{"compound": "Cu3Y3CdMg2", "space_group": "Amm2", "method": "HISS", "calculated electronic band gap [eV]": 0.0}
{"compound": "Ga3CoSc3Ge2", "space_group": "P-62m", "method": "DFT (r2SCAN)", "atomic volume [Å^3/atom]": 17}
{"compound": "Li3TaO4", "space_group": "Pm", "method": "DFT-PBEsol", "crystal density [g cm⁻³]": 4.638, "mean NN distance [Å]": 1.867}
{"compound": "MoNbAs4", "space_group": "P2/m", "system": "+2.25% shear strain between [010] and [001]", "method": "HSE12s", "DOS within ~0.4 eV of EF [states/eV per atom]": 0.246, "elastic strain energy [meV atom⁻¹]": 3.420, "shear stress component [GPa]": 2.865}
{"compound": "PbMg2H6", "space_group": "P-31m", "method": "PET-MAD-S 1.6 (machine-learned potential)", "elastic stiffness constant C44 [GPa]": 30.05, "Poisson's ratio (Voigt–Reuss–Hill average)": 0.261, "longitudinal sound speed in the polycrystalline material [km/s]": 4.167, "polycrystalline transverse sound velocity [km/s]": 2.371, "elastic Debye temperature θD [K]": 337.4}
{"compound": "RbBrCl2", "space_group": "R-3m", "method": "DFT (LDA)", "elastic stiffness constant C13 [GPa]": 7.74, "elastic stiffness constant C33 [GPa]": 53.39, "elastic stiffness constant C44 [GPa]": 7.67, "Poisson's ratio (Voigt–Reuss–Hill average)": 0.304, "longitudinal sound speed in the polycrystalline material [km/s]": 3.051, "polycrystalline transverse sound velocity [km/s]": 1.618}
{"compound": "B2PAs", "space_group": "I-42d", "system": "+0.8% uniaxial strain along [001]", "method": "hybrid DFT (HSE06)", "a-axis lattice constant [Å]": 4.637, "lattice parameter c [Å]": 9.348, "crystal density [g cm⁻³]": 4.214, "mean NN distance [Å]": 1.990, "shortest P–X distance (X in the first shell) [Å]": 1.965, "maximum distance from P to its first-shell neighbors [Å]": 1.965}
{"compound": "Al7P3AsSb3", "space_group": "Imm2", "method": "DFT (r2SCAN)", "calculated electronic band gap [eV]": 0.0}
{"compound": "BiNbO4", "space_group": "Cmc21", "system": "-1.5% biaxial strain in the (001) plane", "method": "DFT (r2SCAN)", "remark": "doubtful", "electron band mass [m_0]": 0.84}
{"compound": "Al3PdRh2Hf3", "space_group": "P-62m", "system": "-3% biaxial strain in the (0001) plane, other dimensions held", "method": "DFT-PBEsol", "remark": "doubtful", "elastic strain energy [meV atom⁻¹]": 36.55}
{"compound": "NiPt6Mn", "space_group": "P4/mmm", "method": "PET-OMat-S (machine-learned potential)", "elastic stiffness constant C44 [GPa]": 88.54, "Poisson's ratio (Voigt–Reuss–Hill average)": 0.339, "longitudinal sound speed in the polycrystalline material [km/s]": 4.000, "polycrystalline transverse sound velocity [km/s]": 1.975, "elastic Debye temperature θD [K]": 268.7}
{"compound": "Zr3HfSb2P2", "space_group": "P3m1", "system": "-1% biaxial strain in the (10-10) plane", "method": "PET-OMAD-S (machine-learned potential)", "atomic volume [Å^3/atom]": 20}
{"compound": "Al4B3N3As4", "space_group": "R3m", "method": "DFT-PBEsol", "DOS within ~0.4 eV of EF [states/eV per atom]": 0.195}
{"compound": "Ta2BaKO6", "space_group": "Fm-3m", "method": "DFT-PBEsol", "calculated electronic band gap [eV]": 0.0}
{"compound": "B-tantalum pentoxide", "system": "+2.25% uniaxial strain along [100]", "method": "DFT-PBEsol", "atomic volume [Å^3/atom]": 12, "expt.": "unstrained Ta2O5 (Pmmm): volume 12.73 Å³/atom (diffraction)"}
{"compound": "Ga3BP4", "space_group": "I-42m", "method": "M06-SX", "calculated minimum direct energy gap [eV]": 1.925}
{"compound": "Ti2PBi", "space_group": "P63/mmc", "method": "DFT (LDA)", "lowest Γ-point phonon frequency excluding acoustic modes (imaginary reported as negative) [cm^-1]": 73.63}
{"compound": "PtSnTiTe6", "space_group": "Cm", "method": "DFT-PBEsol", "remark": "doubtful: it relaxed to a cell whose proportions differ from the given one's by over 8%", "DOS within ~0.2 eV of EF [states/eV per atom]": 0.398}
{"compound": "SnGa4Sb2Te", "space_group": "Fmm2", "system": "+1.6% biaxial strain in the (001) plane", "method": "DFT (r2SCAN)", "maximum distance from Sn to its first-shell neighbors [Å]": 2.623, "out-of-plane strain normal to (001) [%]": -1.373}
{"compound": "CaPb2Hf3O9", "space_group": "Cmmm", "system": "at 3 GPa", "method": "DFT (r2SCAN)", "remark": "doubtful", "hole effective mass mh* harmonically averaged over directions [m_0]": 1.648}
{"compound": "Ba2GdNbO6", "space_group": "Fm-3m", "method": "TM", "magnetic moment [μB/atom]": 0.7}
{"compound": "Be4KAs3", "space_group": "P4/mmm", "method": "AM05", "lowest Γ-point phonon frequency excluding acoustic modes (imaginary reported as negative) [cm^-1]": 67.33}
{"compound": "Zn4AuBa5", "space_group": "P4/mmm", "system": "+1.5% uniaxial strain along [100]", "method": "hybrid DFT (HSE06)", "DOS within ~0.2 eV of EF [states/eV per atom]": 0.812, "uniaxial stress (tension positive) [GPa]": 0.486}
{"compound": "SnHf3Se7Te", "space_group": "P3m1", "system": "+0.8% biaxial strain in the (0001) plane", "method": "SG4", "remark": "doubtful: the average over energy may be far from the value at the Fermi level itself, and can even change the other way", "DOS within ~0.4 eV of EF [states/eV per atom]": 0.175}